formula & space group & case & theory & remark & result & observed \\
\hline
PbTe & Fm$\bar{3}$m, cubic & - & GW (G₀W₀@PBE) & - & calculated smallest valence-to-conduction band gap at the same k-point 0.912 eV & smallest direct gap = 0.32 eV (rocksalt, 300 K, direct) \\
AgCu$_{11}$Al$_4$ & P$\bar{4}$m2, tetragonal & +1.5% biaxial strain in the (001) plane & EAM (force field) & doubtful: it relaxed to a cell whose proportions differ from the given one's by over 8% & total energy per atom referenced to zero strain 0.730 meV/atom; mean in-plane stress σ$_∥$ (positive = tensile) 0.580 GPa & - \\
AgPbAs & P4$_2$/mmc, tetragonal & - & PBEsol & - & unit-cell parameter a 4.882 Å; unit-cell parameter c 6.878 Å; ρ$_{calc}$ 7.902 g/cc; mean nearest-neighbor separation 2.622 Å; shortest bond length from Ag to its first coordination sphere 2.441 Å; distance from Ag to its farthest first-shell neighbor 2.441 Å & - \\
Al$_{2}$GaInSe$_{6}$ & R3, no. 146 & +1.12% shear strain between [0001] and [1-100] & PBEsol & - & mean nearest-neighbor separation 2.542 Å; shortest bond length from Al to its first coordination sphere 2.522 Å; distance from Al to its farthest first-shell neighbor 2.634 Å & - \\
rutile SnO2 & P42/mnm & -1.5% uniaxial strain along [001] & revPBE & without LO-TO splitting & ω$_{max}$(Γ) 678 cm^-1 & unstrained SnO2 (rutile, P42/mnm): highest zone-centre phonon = 776 cm⁻¹ (single crystal, B2g, Raman) \\
CoNi & Imma, orthorhombic & - & LDA & - & calculated E$_g$ 0.00 eV & - \\
CoZnO$_2$ & P1, triclinic & - & PBE & - & ρ$_{calc}$ 5.376 g/cc; mean nearest-neighbor separation 1.974 Å; unit-cell parameter a 3.232 Å; b lattice parameter 5.652 Å; unit-cell parameter c 6.190 Å; average nearest-neighbor distance at the 4-coordinate Co site 1.978 Å & - \\
rocksalt RbBr & Fm$\bar{3}$m, cubic & - & WC & without LO-TO splitting & ω$_{max}$(Γ) 83 cm^-1 & RbBr (Fm-3m): highest zone-centre phonon = 88 cm⁻¹ (film, far-infrared transmission) \\
Sb$_5$AlP$_6$ & Pm, monoclinic & - & PBE & - & E$_f$ 0.04 eV/atom & - \\
Ga$_3$AlO$_6$ & R32, rhombohedral & - & PBEsol & doubtful & directionally averaged hole effective mass (harmonic mean) 1.462 mₑ & - \\
La$_2$Ni$_2$Ga$_3$Al & Amm2, orthorhombic & +3% biaxial strain in the (010) plane & r²SCAN+rVV10 & - & mean atomic volume 20.6 Å^3/atom & - \\
MnBi & P6$_3$/mmc, hexagonal & -1.2% biaxial strain in the (0001) plane & LDA & - & magnetic moment 1.60 μB per atom & unstrained MnBi (NiAs type, P63/mmc): saturation moment per atom = 1.9 μB \\
Mo$_2$SSe$_2$Te & P3m1, trigonal & -0.75% uniaxial strain along [0001] & MACE-MPA-0+D3(BJ) (machine-learned potential) & - & mean atomic volume 20.4 Å^3/atom & - \\
CaCo$_2$P$_2$ & I4/mmm, tetragonal & - & PBE & - & electronic density of states near the Fermi level (within about 0.2 eV) 0.537 states/eV per atom; spin polarization around the Fermi energy 27.64 %; maximum local spin moment 0.570 Bohr magnetons; Drude plasma energy ħω_p averaged over directions 3.975 eV; bare in-plane plasma frequency ω$_p$,ab 3.705 eV; Drude ħω_p (c-axis component) 4.466 eV & ordered moment = 0.32 μB (collapsed tetragonal, powder, for Co, neutron diffraction) \\
Ge$_3$Si$_3$N$_8$ & R$\bar{3}$m, rhombohedral & +1.5% biaxial strain in the (0001) plane & HSE06@PBE & - & calculated E$_g$ 2.76 eV & - \\
Pt4Ge3Si3 & P-6m2 & on the lattice of Pt4Sn3Si3 & vdW-DF-C09 & - & electronic density of states near the Fermi level (within about 0.2 eV) 0.416 states/eV per atom & - \\
ZrTe$_2$ & - & 2D sheet, +6% biaxial strain in its plane & PBEsol & without LO-TO splitting & ω$_{max}$(Γ) 193 cm^-1 & - \\
PbSi$_{11}$ & P3m1, trigonal & - & rVV10 & doubtful & electronic density of states near the Fermi level (within about 0.4 eV) 0.106 states/eV per atom & - \\
InNbO$_4$ & Cmmm, orthorhombic & - & r2SCAN & doubtful: it includes the strain energy of another functional's geometry & E$_f$ -2.50 eV/atom & - \\
BaCdSe2 & R-3m & at 6 GPa & PBE & - & mean atomic volume 26.7 Å^3/atom & - \\
PbZnO$_2$ & P4/nmm, tetragonal & - & PBE+D3(BJ) & - & mean atomic volume 18.1 Å^3/atom & - \\
Pt$_4$GeSi$_3$ & Pm, monoclinic & +1.6% uniaxial strain along [010], other dimensions held & CHGNet 0.3.0 (machine-learned potential) & doubtful: it relaxed to a cell whose proportions differ from the given one's by over 8% & total energy per atom referenced to zero strain 1.588 meV/atom; σ (uniaxial, tension positive) 2.291 GPa & - \\
ScIn3N4 & Cm & +0.8% biaxial strain in the (001) plane & PBE & doubtful & directionally averaged hole effective mass (harmonic mean) 0.367 mₑ & - \\
HfZrO$_4$ & P2$_1$/m, monoclinic & -1.6% biaxial strain in the (001) plane & PBEsol & - & mean atomic volume 10.7 Å^3/atom & - \\
BaSiO$_3$ & Amm2, orthorhombic & - & PBEsol & without LO-TO splitting & ω$_{max}$(Γ) 940 cm^-1 & - \\
HFeO$_2$ & Pmn2$_1$, orthorhombic & +6.75% shear strain between [100] and [001] & rSCAN & - & magnetic moment 0.25 μB per atom & - \\
RbPbBr$_3$ & Pm$\bar{3}$m, cubic & at 2 GPa & GW (G₀W₀@PBE) & - & calculated E$_g$ 1.77 eV & - \\
Cd2ZnTe3 & I-4m2 & - & vdW-DF2 & - & stiffness matrix element C33 37.20 GPa; stiffness matrix element C44 9.73 GPa; ν$_{VRH}$ 0.365; longitudinal wave speed c$_L$ in a polycrystal 2.887 km s⁻¹; aggregate shear-wave velocity V$_S$ 1.332 km s⁻¹; Debye temperature (elastic) 133.8 K & - \\
HfW$_2$Mo$_3$N$_6$ & P$\bar{3}$m1, trigonal & at 2 GPa & PBEsol & - & ΔV/V$_0$ -0.547 % & - \\
SrMg$_2$Bi$_2$ & P$\bar{3}$m1, trigonal & - & r2SCAN & - & stiffness matrix element C33 65.33 GPa; stiffness matrix element C44 26.46 GPa & - \\
AuCu$_3$Sn$_4$ & C2, monoclinic & +1% biaxial strain in the (001) plane & r2SCAN & - & electronic density of states near the Fermi level (within about 0.4 eV) 0.313 states/eV per atom; total energy per atom referenced to zero strain 1.698 meV/atom; mean in-plane stress σ$_∥$ (positive = tensile) 1.263 GPa & - \\
CuSbOS & R3m & at 8 GPa & PBE & - & mean atomic volume 16.0 Å^3/atom & - \\